| compound | symmetry | case | method | remark | result | experimental value |
|---|---|---|---|---|---|---|
| NbMo₂ | I4/mmm | - | PBE+SOC | - | density of states within about 0.2 eV of the Fermi level 0.498 states/eV per atom; mean Fermi velocity 7.485 10⁵ m/s | - |
| Nb₂VCN₂ | P6̄m2 | - | PBEsol+SOC | - | density of states within about 0.2 eV of the Fermi level 0.414 states/eV per atom | - |
| fluorite-type TiH₂ | - | - | DFT (PBEsol) | - | density of states within about 0.2 eV of the Fermi level 0.564 states/eV per atom; mean Fermi velocity 1.943 10⁵ m/s | - |
| α-Sn | Fd3̄m | (001) in-plane biaxial strain of +4.5% | rSCAN | - | density of states within about 0.2 eV of the Fermi level 0.068 states/eV per atom | - |
| Hf2VCN2 | P3m1 | - | r2SCAN meta-GGA | - | density of states within about 0.2 eV of the Fermi level 0.371 states/eV per atom; shear modulus (Hill average) 173.9 GPa; Young's modulus (Hill average) 424.6 GPa; elastic constant C11 476.0 GPa; elastic constant C12 123.9 GPa; elastic constant C13 156.8 GPa | - |
| Au₂PdSn | P6̄m2 | - | r2SCAN meta-GGA | - | density of states within about 0.2 eV of the Fermi level 0.447 states/eV per atom; mean Fermi velocity 7.545 10⁵ m/s | - |
| Hf₂ZrC₂N | P3̄m1 | - | PW91 | - | density of states within about 0.2 eV of the Fermi level 0.167 states/eV per atom | - |
| SiC | P63/mmc | - | r2SCAN meta-GGA | - | density of states within about 0.2 eV of the Fermi level 0.092 states/eV per atom | - |
| cubic perovskite YRh₃B | - | - | DFT (PBE) | - | density of states within about 0.2 eV of the Fermi level 0.736 states/eV per atom | - |
| LiPtAl₂ | Fm3̄m | - | r2SCAN meta-GGA | - | density of states within about 0.2 eV of the Fermi level 0.228 states/eV per atom; mean Fermi velocity 10.50 10⁵ m/s | - |
| body-centered cubic V | - | - | r2SCAN meta-GGA | - | density of states within about 0.2 eV of the Fermi level 1.726 states/eV per atom; mean Fermi velocity 4.031 10⁵ m/s | - |
| AlB2-type YB₂ | - | - | DFT-LDA | - | density of states within about 0.2 eV of the Fermi level 0.334 states/eV per atom; mean Fermi velocity 5.887 10⁵ m/s; shear modulus (Hill average) 167.4 GPa; Young's modulus (Hill average) 384.6 GPa; elastic constant C11 397.4 GPa; elastic constant C12 50.86 GPa | - |
| rock salt ScSe | Fm3̄m | - | rev-vdW-DF2 | - | density of states within about 0.2 eV of the Fermi level 0.619 states/eV per atom; mean Fermi velocity 6.459 10⁵ m/s | - |
| CaCu5-type YCu₅ | P6/mmm | - | DFT (PBE) | - | density of states within about 0.2 eV of the Fermi level 0.558 states/eV per atom | - |
| WTiC₂ | P6̄m2 | - | DFT (PBE) | - | density of states within about 0.2 eV of the Fermi level 0.682 states/eV per atom; mean Fermi velocity 2.562 10⁵ m/s | - |
| NiSi2 | Fm-3m | -2.25% uniaxial strain along [001], other dimensions held | DFT (PBEsol) | - | density of states within about 0.2 eV of the Fermi level 0.292 states/eV per atom; mean Fermi velocity 6.381 10⁵ m/s; Drude plasma energy (mean over directions) 5.417 eV; Drude plasma energy (in the basal plane) 5.516 eV; Drude plasma energy (along c) 5.212 eV; resistivity times mean free path, ρλ (mean over directions) 13.32 10⁻¹⁶ Ω m² | unstrained NiSi2 (Fm-3m): plasma energy 4.6 eV (Drude fit to optical constants); unstrained NiSi2 (Fm-3m): plasma energy 4.6 eV |
| B1 ZrN | - | - | DFT (PBE) | - | density of states within about 0.2 eV of the Fermi level 0.335 states/eV per atom; mean Fermi velocity 10.19 10⁵ m/s | - |
| VSe | P63/mmc | on the lattice of VP | r2SCAN meta-GGA | - | density of states within about 0.2 eV of the Fermi level 0.663 states/eV per atom; mean Fermi velocity 3.915 10⁵ m/s | - |
| B2 TiOs | - | cell parameters taken from TiMo | r2SCAN meta-GGA | - | density of states within about 0.2 eV of the Fermi level 0.181 states/eV per atom; Drude plasma energy (mean over directions) 3.619 eV; resistivity times mean free path, ρλ (mean over directions) 26.91 10⁻¹⁶ Ω m² | - |
| TiTaW₂ | P4mm | - | AM05 | - | density of states within about 0.2 eV of the Fermi level 1.098 states/eV per atom; mean Fermi velocity 4.399 10⁵ m/s | - |
| SrSi | Cmcm | - | r2SCAN meta-GGA | - | density of states within about 0.2 eV of the Fermi level 0.293 states/eV per atom; mean Fermi velocity 3.934 10⁵ m/s; Drude plasma energy (mean over directions) 2.253 eV; resistivity times mean free path, ρλ (mean over directions) 46.27 10⁻¹⁶ Ω m² | - |
| CoCuAl₂ | Fm3̄m | cell parameters taken from RhCuAl₂ | DFT (PBE) | - | density of states within about 0.2 eV of the Fermi level 0.574 states/eV per atom; mean Fermi velocity 5.061 10⁵ m/s; spin polarisation near the Fermi level -26.68 %; largest spin moment on one atom 0.390 μB | - |
| half-Heusler MgNiSb | - | - | WC | - | density of states within about 0.2 eV of the Fermi level 0.474 states/eV per atom; mean Fermi velocity 6.826 10⁵ m/s | - |
| B2 IrAl | Pm-3m | - | DFT (PBEsol) | doubtful | density of states within about 0.2 eV of the Fermi level 0.266 states/eV per atom; mean Fermi velocity 4.583 10⁵ m/s | - |
| LuAl2 | Fd-3m | on the lattice of LaAl2 | DFT (PBEsol) | - | density of states within about 0.2 eV of the Fermi level 0.611 states/eV per atom; Drude plasma energy (mean over directions) 4.343 eV; resistivity times mean free path, ρλ (mean over directions) 13.82 10⁻¹⁶ Ω m² | - |
| CsCl-type MgPd | - | ε_biax = +2% in the (001) plane, all other strains zero | RPBE | - | density of states within about 0.2 eV of the Fermi level 0.426 states/eV per atom; Drude plasma energy (mean over directions) 7.347 eV; Drude plasma energy (in the basal plane) 7.523 eV; Drude plasma energy (along c) 6.984 eV; resistivity times mean free path, ρλ (mean over directions) 8.551 10⁻¹⁶ Ω m²; resistivity times mean free path, ρλ (in the basal plane) 8.440 10⁻¹⁶ Ω m² | - |
| delta-AuSn | - | (112̄0) in-plane biaxial strain of +2% | RPBE | - | density of states within about 0.2 eV of the Fermi level 0.324 states/eV per atom; mean Fermi velocity 11.41 10⁵ m/s | - |
| Li₂CuAs | P6₃/mmc | cell parameters taken from Li₂CuP | DFT-LDA | - | density of states within about 0.2 eV of the Fermi level 0.087 states/eV per atom | - |
| B2 MgAu | Pm-3m | - | r2SCAN meta-GGA | - | density of states within about 0.2 eV of the Fermi level 0.258 states/eV per atom; mean Fermi velocity 13.66 10⁵ m/s | - |
| Cr3Si-type Mo₃Al | - | pressure: 12 GPa | AM05 | - | density of states within about 0.2 eV of the Fermi level 0.379 states/eV per atom | - |
| Ni₂AgGe | Fm3̄m | - | r2SCAN meta-GGA | - | density of states within about 0.2 eV of the Fermi level 0.555 states/eV per atom; mean Fermi velocity 5.963 10⁵ m/s | - |
| Mo3Si | Pm-3n | on the lattice of V3Si | SCAN | - | density of states within about 0.2 eV of the Fermi level 0.405 states/eV per atom | - |